Computed values

We ran MS2 on CsMnBr3 (cesium manganese tribromide) (P63/mmc, No. 194) and found that its lattice constant a is 7.696 Å and its lattice constant c is 6.440 Å. In experiments on it, a = 7.618, c = 6.519 Å (powder X-ray diffraction).

We ran HSE06+D3 on Ag3Ba4Ge20 (Pm-3n, No. 223) and found that its lattice constant a is 10.717 Å. In the lab, it shows a = 10.84 Å (diffraction).

When rock-salt BaSe (Fm-3m) is calculated with B3LYP, the lattice constant a is 6.734 Å. In experiments on it, a = 6.593 Å (NaCl type, 298 K).

We ran r2SCAN+D4 on CsCl-type thallous chloride and found that its lattice constant a is 3.830 Å. In experiments on it, a = 3.83 Å (CsCl type, 298 K).

When α-potassium hydrogen fluoride is calculated with rev-vdW-DF2, the lattice constant a is 5.656 Å and the lattice constant c is 6.754 Å. Measurements on it find a = 5.681, c = 6.824 Å (tetragonal).

We ran optB86b-vdW on Nd3Ni13B2 (P6/mmm) and found that its lattice constant a is 4.994 Å and its lattice constant c is 10.876 Å. In experiments on it, a = 5.023 Å (298 K).

When tetragonal TlInTe2 (I4/mcm) is calculated with DFT (PBE), the lattice constant a is 8.712 Å and the lattice constant c is 7.313 Å. In experiments on it, a = 8.494 Å.

When AuHf (P4/nmm, No. 129) is calculated with BLYP, the lattice constant a is 3.572 Å and the lattice constant c is 6.467 Å. Experimentally, it has a = 3.46 Å (TiCu type (B11)).

We ran HSE06 hybrid DFT on Tm2S3 (Ia-3) and found that its lattice constant a is 12.499 Å. As measured, it has a = 12.489 Å (diffraction).

When In4P6S18 (P21/c, No. 14) is calculated with vdW-DF-cx, the lattice constant a is 6.799 Å, the lattice constant b is 10.519 Å, the lattice constant c is 18.193 Å and the cell angle β is 107.36 degrees.

When CoFe2O4 (Imma) is calculated with B3LYP, the lattice constant a is 5.976 Å, the lattice constant b is 5.943 Å and the lattice constant c is 8.470 Å.

We ran B3LYP on B2 ScCu (Pm-3m) and found that its lattice constant a is 3.284 Å. Experimentally, it has a = 3.256 Å (CsCl type, 298 K).

When L21 SnMnPd2 is calculated with r2SCANh, the lattice constant a is 6.397 Å. In experiments on it, a = 6.38 Å (L21, 298 K).

When alpha-niobium subcarbide (Pnma, No. 62) is calculated with r2SCAN-L, the lattice constant a is 10.980 Å, the lattice constant b is 3.095 Å and the lattice constant c is 4.978 Å.

When AgTlSe2 (P-31m, No. 162) is calculated with revTPSS, the lattice constant a is 10.237 Å and the lattice constant c is 7.379 Å. Measurements on it find a = 9.7, c = 8.25 Å (298 K).

We ran optB86b-vdW on SmNaP2S6 (P21/c, No. 14) and found that its lattice constant a is 11.554 Å, its lattice constant b is 7.306 Å, its lattice constant c is 11.023 Å and its cell angle β is 111.49 degrees.

When hexagonal iron monogermanide is calculated with DFT (PBE), the lattice constant a is 4.960 Å and the lattice constant c is 4.057 Å. As measured, it has a = 5.003 Å (hexagonal, X-ray diffraction).

When half-Heusler BiPtLu is calculated with r2SCAN meta-GGA, the lattice constant a is 6.629 Å. Experimentally, it has a = 6.58 Å (half-Heusler (MgAgAs type), single crystal, X-ray diffraction).

When CsYZnSe3 (Cmcm) is calculated with r2SCAN+D3, the lattice constant a is 4.128 Å, the lattice constant b is 15.830 Å and the lattice constant c is 10.908 Å. In the lab, it shows a = 4.141, b = 15.815, c = 10.928 Å (153 K, diffraction, on the paper's own axes).

We ran LAK on wolframite-type manganese(II) tungstate and found that its lattice constant a is 4.825 Å, its lattice constant b is 5.817 Å, its lattice constant c is 5.016 Å and its cell angle β is 90.88 degrees. In experiments on it, a = 4.83, b = 5.76, c = 4.994 Å (X-ray diffraction, on the paper's own axes).

When AuCu3-type uranium trialuminide is calculated with r2SCAN+rVV10, the lattice constant a is 4.276 Å. Experiment gives UAl3 (Pm-3m) a = 4.262 Å (L1_2).

When FeB-type hafnium monosilicide is calculated with r2SCAN meta-GGA, the lattice constant a is 6.868 Å, the lattice constant b is 3.772 Å and the lattice constant c is 5.226 Å. In experiments on HfSi (Pnma), a = 6.889, b = 3.772, c = 5.223 Å (diffraction, on the paper's own axes).

We ran AM05 on hcp titanium and found that its lattice constant a is 2.902 Å and its lattice constant c is 4.594 Å. Experimentally, it has a = 2.95, c = 4.69 Å (hcp, 298 K).

We ran optB86b-vdW on Ga5Ba4LiSe12 (P-421c, No. 114) and found that its lattice constant a is 13.662 Å and its lattice constant c is 6.530 Å. In the lab, it shows a = 13.591, c = 6.515 Å (93 K, diffraction).

When millerite (nickel monosulfide) (R3m, No. 160) is calculated with revPBE, the lattice constant a is 9.646 Å and the lattice constant c is 3.164 Å. Experiment gives it a = 9.616, c = 3.152 Å (millerite).

We ran r2SCAN0 on V6BaO11 (P63/mmc, No. 194) and found that its lattice constant a is 5.822 Å and its lattice constant c is 13.241 Å.

When CoPS3 (cobalt thiophosphate) (C2/m, No. 12) is calculated with vdW-DF2, the lattice constant a is 5.967 Å, the lattice constant b is 10.335 Å, the lattice constant c is 6.801 Å and the cell angle β is 107.45 degrees. Experiment gives it a = 5.901 Å (on the paper's own axes).

When USi3 (uranium trisilicide) (Pm-3m, No. 221) is calculated with SCAN, the lattice constant a is 3.975 Å. In the lab, it shows a = 4.036 Å (diffraction).

When Cr3C2 (trichromium dicarbide) (Pnma, No. 62) is calculated with r2SCAN0, the lattice constant a is 5.912 Å, the lattice constant b is 2.874 Å and the lattice constant c is 11.633 Å. When it is measured, a = 5.533, b = 2.829, c = 11.472 Å (diffraction, on the paper's own axes).

When β-BiKSe2 is calculated with r2SCAN meta-GGA, the lattice constant a is 4.280 Å and the lattice constant c is 23.100 Å. As measured, BiKSe2 (R-3m) has a = 4.264, c = 23.029 Å (298 K, diffraction).

When jalpaite CuAg3S2 is calculated with PBE0, the lattice constant a is 8.908 Å and the lattice constant c is 11.605 Å. When it is measured, a = 8.633, c = 11.743 Å (jalpaite).

We ran DFT (PBE) on Re4Si7 (Cm, No. 8) and found that its lattice constant a is 23.268 Å, its lattice constant b is 3.158 Å, its lattice constant c is 8.339 Å and its cell angle β is 92.80 degrees.